r²SCAN gives SnZn3 (Pm-3m, #221) (remark: without LO-TO splitting) a highest zone-center phonon of 152 cm-1.
PET-MAD-S 1.6 (machine-learned potential) gives Cu2In3Si2 (C2/m) (remark: without LO-TO splitting) a highest zone-center phonon of 304 cm-1.
PET-OMat-S (machine-learned potential) gives CdSbP (C2, #5) (remark: without LO-TO splitting) a highest zone-center phonon of 413 cm-1.
MACE-MPA-0 (machine-learned potential) predicts that Fe2Al3 (P-3m1) (remark: not the ground state; without LO-TO splitting) has a highest zone-center phonon of 342 cm-1.
PET-OMat-S (machine-learned potential) gives tetragonal CsO2 (I4/mmm) (remark: without LO-TO splitting) a highest zone-center phonon of 1158 cm-1. Experimentally, it has a highest zone-centre phonon of 1136 cm⁻¹ (single crystal, Raman).
MACE-MPA-0+D3(BJ) (machine-learned potential) predicts that C7H10O5 (P1, #1) (at a pressure of 4 GPa) (remark: doubtful: it relaxed to a cell whose proportions differ from the given one's by over 8%; without LO-TO splitting) has a highest zone-center phonon of 3086 cm-1.
r²SCAN gives SrTiH4 (R-3m, #166) (remark: without LO-TO splitting) a highest zone-center phonon of 1505 cm-1.
r²SCAN predicts that NaNi2Ga (P63/mmc, #194) (remark: without LO-TO splitting) has a highest zone-center phonon of 289 cm-1.